DFT results

Th3Au4 (space group R-3) / r²SCAN+D3(BJ)-ATM / density of states within about 0.4 eV of the Fermi energy 0.882 states/eV per atom
rutile germanium(IV) oxide(100) surface, slab thickness = 20.1 Å / SCAN / ionization potential (IP) 8.7 eV
VTaC2 (space group P4/mmm), (110) surface, 8.7 Å film / PBE / density of states within about 0.2 eV of the Fermi energy 0.572 states/eV per atom
bcc elemental iron (space group Im-3m, #229) / PBE / density of states within about 0.2 eV of the Fermi energy 0.947 states/eV per atom / mean magnitude of the group velocity on the Fermi surface 4.097 10⁵ m/s / spin polarization around the Fermi energy 46.15 % / largest local spin magnetic moment μ<sub>spin</sub> 2.149 μ_B; vs experiment: ordered moment 2.2 μB (for Fe, polarized neutron diffraction)
Ga<sub>2</sub>InN<sub>3</sub>(100) surface (space group Cmc2<sub>1</sub>, #36), slab thickness = 9.9 Å / PW91 / computed bandgap energy 1.3 eV
AsB<sub>4</sub>N<sub>3</sub> (space group P3m1, #156), C<sub>N</sub> (site 2 of 3), 8.33% C doping / PBEsol / density of states within about 0.4 eV of the Fermi energy 0.058 states/eV per atom
NbWCSi (space group Pmm2), As substituting for Si, 1 in 8 / MACE-MPA-0 (machine-learned potential) / substitution energy -0.2 eV
Au5Ga (space group R32), neutral Ga vacancy, 24-atom cell, Ga-rich / PBEsol / formation energy E<sub>f</sub> 1.1 eV
ordered Si<sub>0.75</sub>Ge<sub>0.25</sub>C (space group Pm-3m, #221) / PBE / bulk elastic modulus 214 GPa
BiSbSnTe<sub>4</sub> (space group R3m, #160), atomically thin sheet, 1 monolayer / rev-vdW-DF2 / formation energy per atom -0.2 eV atom⁻¹
ferric antimonate (space group Cmmm, #65), neutral Va<sub>Fe</sub>, relative to the pure elements, supercell of 24 atoms / optB88-vdW (remark: doubtful: it includes the strain energy of another functional's geometry) / formation energy E<sub>f</sub> 4.7 eV
AsHg<sub>2</sub>I (space group R3m, #160) / MACE-MPA-0 (machine-learned potential) / atomic volume 35 Å³/atom
MoN<sub>2</sub>Ti (space group P-3m1, #164) / PBE (remark: doubtful: it includes the strain energy of another functional's geometry) / formation energy per atom -1.0 eV atom⁻¹
C<sub>5</sub>W<sub>6</sub>(010) surface (space group C2/m, #12), slab thickness = 9.1 Å / PBEsol / density of states within about 0.2 eV of the Fermi energy 0.471 states/eV per atom
Ge5Si9 (space group R3m) / GFN1-xTB (tight binding) / C<sub>13</sub> 44.83 GPa / C<sub>33</sub> 146.9 GPa / C<sub>44</sub> 36.72 GPa / Poisson's ratio (Hill) 0.278 / estimated Vickers hardness (empirical correlation) 6.248 GPa
PbO (space group P4/nmm), sheet, 4 layers / LDA / E<sub>vac</sub> − E<sub>CBM</sub> 3.0 eV
AuPt(11-20) surface (space group R-3m, #166), slab thickness = 5.6 Å / EAM (force field) / surface energy per unit area 0.9 J/m2
N<sub>5</sub>NbTi<sub>4</sub> (space group C2/m, #12), neutral Va<sub>N</sub> (next to 1 Nb and 5 Ti), 30-site supercell / r2SCAN / average nearest-neighbor outward relaxation at the defect site 0.063 Å / largest displacement magnitude among host-lattice atoms 0.085 Å
ordered In<sub>0.5</sub>Al<sub>0.5</sub>Se, atomically thin sheet / PBE+rVV10L (remark: doubtful) / conduction-band effective mass 0.22 m_e
ordered Ga<sub>0.75</sub>Al<sub>0.25</sub>As(11-20) surface (space group P3m1, #156), slab thickness = 10.0 Å / PBE / computed lowest direct band-gap energy E<sub>dir</sub> 1.390 eV; vs experiment: Ga0.75Al0.25As (alloy, F-43m): band gap 1.81 eV (film, 300 K, direct, reflectivity)
herzenbergite (stannous sulfide), (110) facet, slab thickness = 3.8 Å / MS2 / computed bandgap energy 1.1 eV; vs experiment: bulk SnS (orthorhombic (GeS-type, Pnma)): band gap 1.09 eV (single crystal, 300 K, optical absorption)
CuAu-I ordered In<sub>0.5</sub>Ga<sub>0.5</sub>As (space group P-4m2, #115), Pb<sub>Ga</sub>, substitution level 1/8 / AM05 (remark: doubtful: it includes the strain energy of another functional's geometry) / substitution energy 1.3 eV
As<sub>4</sub>Ca<sub>3</sub>In<sub>2</sub> (space group Pnnm, #58) / PBEsol / lattice constant a 6.516 Å / unit-cell parameter b 16.03 Å / c 4.323 Å / density 4.778 g/cm3 / average nearest-neighbor distance 2.752 Å / minimum distance between any two atoms 2.642 Å; vs experiment: a = 6.595 Å (crystal structure determination, on the paper's own axes); As4Ca3In2 (orthorhombic): density 4.69 g/cm³ (calculated from X-ray cell)
α-GeSe (space group Pnma), sheet, 4 layers / HSE06@PBE / computed bandgap energy 1.3 eV; vs experiment: GeSe (Pnma): band gap 1.26 eV (nanostructure, 4 layers, diffuse reflectance)